Computed values

## PbSiGe2 (Pmm2)
DFT-HSE06 results
mean atomic volume: 26.1 A^3/atom

## Au2PdF5 (C2/m), ε_[100] = +2%, uniaxial
rev-vdW-DF2 results
mean atomic volume: 16.2 A^3/atom

## Ge2H12B2N2 (P2_1/c)
rVV10 results
mean atomic volume: 9.6 A^3/atom

## Ga5P2BiSb2 (R3m)
DFT-PBEsol results
theoretical E_gap: 0.00 eV

## Al2FeMn2B2 (Cmmm)
DFT-PBEsol results
electronic density of states near the Fermi level (within about 0.2 eV): 0.567 states/eV per atom

## Al4CoLa (Cmcm)
SG4 results
mean atomic volume: 18.0 A^3/atom
measured: Al4CoLa (Pmma): volume = 18.40 Å³/atom (diffraction)

## SnHfFeLiO6 (R3)
DFT (LDA) results
remark: not the ground state
maximum site-projected spin moment: 3.756 Bohr magnetons

## TiMgS3 (C2/c), same cell size and shape as MgSiS3
PBEsol+DMFT results
largest paramagnetic-state d-shell local moment at long times: 0.061 Bohr magnetons
largest unscreened (instantaneous) d-shell local moment: 1.473 Bohr magnetons

## Pb2AlNbO6 (Fm-3m)
DFT-HSE06 results
theoretical E_gap: 3.67 eV

## ZrMoCrN3 (Imm2)
N12 results
electronic density of states near the Fermi level (within about 0.2 eV): 0.620 states/eV per atom

## Cu2LiSbS4 (I-42m)
DFT-r2SCAN results
formation enthalpy: -0.55 eV/atom

## Mg3STe2 (Imm2)
vdW-DF2 results
mean atomic volume: 31.2 A^3/atom